GeMoO$_{5}$ (P$\bar{1}$)
functional: r2SCAN+rVV10
volume: 11 Å3/atom

NaSrNbVO6 (Fdd2)
functional: DFT (r2SCAN)
theoretical density: 4.90 g/cm³
formation energy with respect to competing phases: 33 meV/atom
cohesive energy: 5.97 eV atom⁻¹

Sc-Zn compound ScZn$_{2}$ (P6$_{3}$/mmc), (20$\bar{2}$3)-oriented surface
functional: DFT (r2SCAN)
surface energy: 1.5 J/m^2

calcium vanadium oxide (Ca$_{4}$V$_{3}$O$_{7}$) (R$\bar{3}$m)
functional: r2SCAN+U
largest local moment: 2.22 μ_B
saturation magnetic polarisation J$_{s}$: 0.00 T
energetic preference for ferromagnetism over the lowest-lying alternative ordering: -112 meV per magnetic atom

NiSb2Te5 (P3)
functional: r2SCAN+rVV10
volume: 30 Å3/atom

tantalum technetium oxide (TaTc$_{2}$O$_{9}$) (P$\bar{3}$m1)
functional: DFT (r2SCAN)
volume: 13 Å3/atom

thulium platinum scandium oxide (TmPtScO$_{5}$) (Cm)
functional: DFT (r2SCAN)
volume: 12 Å3/atom

Nd-Pd-Pb compound Nd$_{2}$PdPb (Pnma)
functional: PET-OMat, harmonic, on a structure that the potential relaxed and DFT didn't
lowest Γ-point optical phonon frequency from a machine-learned potential (negative if imaginary): 36 cm-1
ML-potential frequency of the top Gamma-point phonon excluding the LO shift: 160 cm-1
lowest vibrational wavenumber among modes that double the unit cell (machine-learned force field, negative when imaginary): 21 cm-1
MLIP minimum phonon frequency ω$_{min}$ (negative if imaginary, otherwise 0): 0 cm-1
highest phonon wavenumber calculated with a machine-learning force field: 167 cm-1
mean phonon frequency ⟨ω⟩ (MLIP): 85 cm-1

WOI$_{2}$ (P$\bar{1}$)
functional: HSE06+D3
formation energy: -0.7 eV atom⁻¹

S (I222)
functional: DFT (r2SCAN)
electronic part of the relative permittivity at the r²SCAN level: 4.29

perovskite magnesium metagermanate
functional: hybrid DFT (HSE06)
computed energy gap: 5.0 eV
experiment: MgGeO3 (Pbca): optical gap = 5.68 eV (polycrystal, 295 K, diffuse reflectance)

nickel gallium oxide (Ni$_{2}$Ga$_{2}$O$_{5}$) (Pmma)
functional: r2SCAN+U
volume: 10 Å3/atom

YAu4P2F (Pm)
functional: r2SCAN+rVV10
volume: 18 Å3/atom

GaSnNO$_{4}$ (Pmn2$_{1}$)
functional: r2SCAN+rVV10
volume: 13 Å3/atom

Fe-Co-Sn compound Fe$_{2}$CoSn (Cmcm)
functional: DFT (r2SCAN)
magnetic moment: 1.8 Bohr magnetons per atom

titanium molybdenum nitride (TiMo$_{2}$N$_{4}$) (Pnnm)
functional: BEEF-vdW
computed energy gap: 0.0 eV

indium aluminum nitride (In$_{2}$AlN$_{2}$) (P1)
functional: DFT (r2SCAN)
magnetic moment: 0.0 Bohr magnetons per atom

CaNb2S6 (P-1)
functional: DFT (r2SCAN)
volume: 22 Å3/atom

platinum tin sulfide (PtSnS$_{2}$) (Pc)
functional: r2SCAN+rVV10
theoretical density: 7.35 g/cm³
formation energy with respect to competing phases: 124 meV/atom
cohesive energy: 4.41 eV atom⁻¹

indium tantalum oxide (In$_{2}$TaO$_{5}$) (Cc)
functional: DFT (r2SCAN)
theoretical density: 7.39 g/cm³
formation energy with respect to competing phases: 50 meV/atom
cohesive energy: 5.68 eV atom⁻¹

Y-Co-Ir compound Y$_{4}$Co$_{19}$Ir (Cmmm)
functional: DFT (r2SCAN)
volume: 14 Å3/atom

nickel iron aluminum oxide (Ni$_{2}$Fe$_{3}$AlO$_{8}$) (Imma)
functional: DFT (r2SCAN)
bulk modulus K: 196 GPa

SrTi2Si2 (I4/mmm)
functional: DFT (r2SCAN)
magnetic moment: 0.0 Bohr magnetons per atom

ZrGeO$_{4}$ (zirconium orthogermanate) (I4$_{1}$/a), (001)-oriented surface
functional: DFT (r2SCAN)
surface energy: 1.1 J/m^2